First-principles data

HSE06 gives SrGeTeO6 (space group P312) a HSE06 bulk modulus of 112 GPa, a modulus of rigidity from HSE06 of 57 GPa and a HSE06 Young's modulus of 145 GPa. r2SCAN gives Ba2OS (space group Pnma) a ΔH_f of -2.56 eV atom⁻¹. r²SCANh predicts that rhombohedral BaTiO3 (space group R3m) has a volume per atom of 12.9 Å^3/atom. Measurements on BaTiO3 (R3m) find a volume of 12.83 Å³/atom (diffraction). HSE06 gives K5NaO2Br2 (space group Amm2) a calculated direct gap E_g^dir of 2.50 eV. r2SCAN gives Na2CdIrO4 (space group P2/m) a ΔH_f of -1.31 eV atom⁻¹. r2SCAN gives cesium gold fluoride (CsAuF6) (space group F-43m) a volume per atom of 23.6 Å^3/atom. HSE06 predicts that La2O2PdS2 (space group Immm) has a calculated bandgap energy of 1.99 eV. r²SCAN+U predicts that magnesium zirconium vanadium fluoride (MgZr5V4F30) (space group R-3) (remark: the magnetic order is undecided) has a maximum local moment m_max of 2.26 μ_B, a magnetization of 0.00 T and an E(lowest non-FM order) − E(FM) of -2.1 meV per magnetic atom. r2SCAN predicts that KAu3Sn2 intermetallic (space group Cmcm) has a net magnetization of 0.00 Bohr magnetons per atom. r2SCAN gives lithium copper manganese selenide (LiCuMnSe2) (space group Fdd2) a ΔH_f of -0.81 eV atom⁻¹. r2SCAN predicts that double perovskite Ba2CaO6Te has a volume per atom of 14.9 Å^3/atom. r²SCAN+U gives barium cobalt oxide (Ba6Co6O17) (space group Cm) a ρ of 5.98 g/cc and an E_hull (compound itself excluded from the hull) of 44 meV atom⁻¹. r²SCAN with spin-orbit coupling predicts that Ca5Cl10Sb2Te3 (space group R-3m) has a r²SCAN band gap including spin–orbit coupling of 0.54 eV. PBE predicts that Zr6CoSb2 (space group P-62m) has a modulus of rigidity of 65.2 GPa and a Young modulus of 165 GPa. r2SCAN gives cobalt chromium selenide (CoCr2Se4) (space group C2/m) a net magnetization of 0.00 Bohr magnetons per atom. r2SCAN gives Ni3PSiSn (space group Cmc21) an occupied Ni d-band center of -2.66 eV. r²SCAN+U+rVV10 predicts that cesium iron chromium bromide (Cs2FeCrBr6) (space group Cc) has a maximum local moment m_max of 3.57 μ_B, a magnetization of 0.00 T and an E(lowest non-FM order) − E(FM) of -12.8 meV per magnetic atom. r²SCAN+D3 gives H4Si (space group I-42m) a volume per atom of 12.7 Å^3/atom. r²SCAN+rVV10 gives lead magnesium fluoride (Pb2MgF6) (space group P21) a ρ of 7.55 g/cc and a cohesive energy of 4.47 eV atom⁻¹. r2SCAN predicts that BaHfSiO5 (space group P-1) has a net magnetization of 0.00 Bohr magnetons per atom. r²SCAN+rVV10 gives 2H-LiNbSe2 (space group P63/mmc) a ΔH_f of -1.25 eV atom⁻¹. r2SCAN predicts that zirconium titanium oxide (ZrTiO4) (space group P2/c) has a net magnetization of 0.00 Bohr magnetons per atom. PBE gives RbOs2O6 (space group Fd-3m) a ρ of 7.02 g/cc, an E_hull (compound itself excluded from the hull) of -43 meV atom⁻¹, a cohesive energy of 5.27 eV atom⁻¹ and a density of states at the Fermi energy of 0.30 per eV per atom. HSEsol gives rubidium tin arsenide (Rb2SnAs2) (space group Ibam) a net magnetization of 0.00 Bohr magnetons per atom.